Calculations on Ga2SeS (P2/m) with AK13 yield a hole effective mass m<sub>h</sub>* harmonically averaged over directions of 0.804 m_0. With r²SCAN, we obtain for MgZr<sub>4</sub>N<sub>5</sub> (Immm) (+1.5% (001) biaxial strain) a distance from Mg to its farthest first-shell neighbor of 2.301 Å and a perpendicular strain ε<sub>⊥</sub> along the (001) normal of -0.838 %. Calculations on Ag6Co (R-3) with EAM (force field) yield a G<sub>Hill</sub> of 37.36 GPa, a Young's modulus (Voigt–Reuss–Hill average) of 101.1 GPa, a single-crystal elastic constant C11 of 179.6 GPa, a single-crystal elastic constant C12 of 90.38 GPa, a single-crystal elastic constant C13 of 76.80 GPa and a single-crystal elastic constant C33 of 188.9 GPa. With HSE06, we obtain for SrLu<sub>2</sub>HfO<sub>6</sub> (R-3) (-2% (0001) biaxial strain) a calculated E<sub>g</sub> (direct) of 6.136 eV, a hole effective mass m<sub>h</sub>* harmonically averaged over directions of 3.008 m_0, a strain energy of 12.48 meV/atom and a mean in-plane stress (negative in compression) of -6.724 GPa. Calculations on TaTiW2 (Fm-3m) with r²SCAN yield a single-crystal elastic constant C44 of 62.08 GPa, a VRH Poisson's ratio of 0.375, a longitudinal wave speed c<sub>L</sub> in a polycrystal of 4.528 km s⁻¹, a S-wave velocity of the polycrystalline material of 2.022 km s⁻¹ and a Debye temperature derived from elastic moduli of 267.2 K. Calculations on Mn<sub>4</sub>Si<sub>7</sub> (P-4c2) (uniaxial strain ∥ [001]: +0.8%) with PET-OMAD-S (machine-learned potential) yield an average volume per atom of 11.7 A^3/atom. As measured, unstrained Mn4Si7 (P-4c2) has a volume of 12.16 Å³/atom (diffraction). With HSE06, we obtain for AgCuHgGeSe<sub>4</sub> (Ama2) (uniaxially strained by +2.4% along [100], zero transverse strain) a density of states within about 0.4 eV of the Fermi energy of 0.297 states/eV per atom. With MACE-MPA-0 (machine-learned potential), we obtain for ordered Cs0.25Rb0.75GdSe2 (R-3m) a bulk modulus B<sub>0</sub> of 34 GPa.